First-principles data

r2SCAN+D3(BJ) gives La2 Lu1 Mg3 N3 O3 (C2/m) a mean atomic volume of 14.1 Å³/atom.
PET-OMat-S (machine-learned potential) gives Fe1 Ni2 Ta1 (Amm2) a mean atomic volume of 12.3 Å³/atom.
PBEsol gives Fe10 Si1 (C2/m) (no spin) (remark: doubtful: the cells may differ in a second way, such as a distortion that only some of them made, so their differences needn't come from the stated change) a mean atomic volume of 10.2 Å³/atom.
SevenNet-0 (machine-learned potential) predicts that Co1 Mn15 (Cmmm) (remark: doubtful) has a mean atomic volume of 10.8 Å³/atom.
MACE-MPA-0 (machine-learned potential) predicts that K1 Np2 Te6 (Immm) has a mean atomic volume of 34.5 Å³/atom.
PBEsol predicts that Fe5PtPd3Ni (P4mm) (-0.5% biaxial strain in the (100) plane) has a mean atomic volume of 12.7 Å³/atom.
HSE06 gives Cs1 Cu2 F4 Tl1 (I222) a mean atomic volume of 21.6 Å³/atom.
HSE06 gives Au1 In3 Sr1 (I4mm) a mean atomic volume of 26.5 Å³/atom.
PBEsol gives La1 N2 O1 Ta1 (Fmmm) (started as C2/m) a mean atomic volume of 12.9 Å³/atom.
SevenNet-0 (machine-learned potential) gives Cr1 Re4 Si3 (I4/mcm) a mean atomic volume of 13.5 Å³/atom.
WC predicts that Be2 Cd2 S1 Se3 (P3m1) has a mean atomic volume of 21.4 Å³/atom.
r2SCAN predicts that Ag1 Au3 Pd20 (I4/mmm) has a mean atomic volume of 15.3 Å³/atom.
In the lab, unstrained C16H10HgN4S4 (C2) shows a volume of 12.51 Å³/atom (105 K, diffraction). r2SCAN+D3(BJ) gives C16H10HgN4S4 (C2) (-2.4% biaxial strain in the (001) plane) a mean atomic volume of 11.8 Å³/atom.
r2SCAN predicts that As1 Bi2 O8 Ta1 (P2/c) has a mean atomic volume of 15.0 Å³/atom.
PBEsol gives Co4 Pt1 Rh3 (Pmm2) a mean atomic volume of 12.4 Å³/atom.
In experiments on Cu (Fm-3m), the volume is 11.81 Å³/atom (diffraction). EAM (force field) predicts that Cu (Im-3m) has a mean atomic volume of 11.8 Å³/atom.